Simulation summary

crystal  space group  case  lab value  functional  volume [Å³ per atom]
tetragonal Ag₆ZnIn  P4/mmm  -  -  PET-MAD-S 1.6 (machine-learned potential)  17.5
antifluorite K₂SnCl₆  -  -  volume 27.45 Å³/atom (diffraction)  DFT-LDA  25.0
orthorhombic HfZr₂TiN₄  Pmm2  -3% biaxial strain in the (001) plane  -  GGA-PBEsol  10.7
trigonal Zn₃In₂S₆  P3m1  -  volume 22.29 Å³/atom (diffraction)  SevenNet-l3i5+D3(BJ) (machine-learned potential)  21.5
pyrochlore Y₂Hf₂O₇  -  -1% biaxial strain in the (001) plane  -  GGA-PBEsol  12.6
orthorhombic KBiHf₂O₆  Pmm2  +3% uniaxial strain along [010]  -  r²SCAN  14.2
tetragonal HgGaSeTe  P4/mmm  -  -  GGA-PBE  25.4
hexagonal Lu₂O₃  -  -1.5% biaxial strain in the (0001) plane  unstrained Lu2O3 (I213): volume 13.94 Å³/atom (diffraction)  PET-OMat-S (machine-learned potential)  12.5